Formula & Space group & System & Functional & Remark & Result & experimental value \\
\hline
Al3B3N5As & No. 38 & - & DFT-LDA & - & electron effective mass m* 0.44 m_e & - \\
AlGa3P3As & No. 8 & +3% (001) biaxial strain & PBE+D3 & - & orientationally averaged effective hole mass (harmonic average) 0.180 m_e; strain energy 16.73 meV per atom; avg. in-plane stress (+ = tension) 4.065 GPa & - \\
Ga2TeSe & - & sheet, in-plane strain: +3%, biaxial & DFT (PBEsol) & - & average nearest-neighbor distance 2.523 angstrom; geometric thickness (center to center of the outermost atoms) 4.779 angstrom; shortest Se nearest-neighbour distance 2.550 angstrom; longest Se bond length in the first coordination shell 2.550 angstrom & - \\
In2GaAlAs4 & P3m1 & - & HSE06 hybrid DFT & - & calculated E_g^dir 0.510 eV & - \\
Mo3WS4Se4 & No. 156 & +2.4% (0001) biaxial strain & r²SCAN+rVV10 & - & calculated E_g^dir 1.174 eV & - \\
AlCuO2 & No. 160 & - & revPBE+U & - & cell volume per atom 12.0 Å³/atom & AlCuO2 (R-3m): volume = 10.04 Å³/atom (diffraction) \\
tetragonal ZrO2 & - & (001)-plane biaxial strain: -1.5%, cell clamped out of plane & DFT (PBEsol) & - & average nearest-neighbor distance 2.065 angstrom; shortest O nearest-neighbour distance 2.065 angstrom; longest O bond length in the first coordination shell 2.065 angstrom & - \\
CoFePb2O6 & No. 225 & at p = 4 GPa & DFT-LDA & - & cell volume per atom 10.4 Å³/atom & - \\
AlGa3In2As6 & No. 8 & - & DFT (PBEsol) & - & formation enthalpy -0.27 eV per atom & - \\
AuRb2SbI6 & No. 123 & - & MACE-MPA-0 (machine-learned potential) & without LO-TO splitting & highest-frequency Γ mode without LO–TO splitting 101 cm⁻¹ & - \\
Ti2YLaO6 & No. 123 & keeping the LaYAl2O6 lattice & DFT (PBE) & - & average nearest-neighbor distance 2.037 angstrom; mean Ti-site bond distance (CN = 6) 1.884 angstrom & - \\
SnSi7 & P-43m & -0.5% biaxial strain in the (001) plane & MACE-MPA-0 (machine-learned potential) & - & lowest ω_opt(Γ) (< 0 if imaginary) 104.4 cm⁻¹ & - \\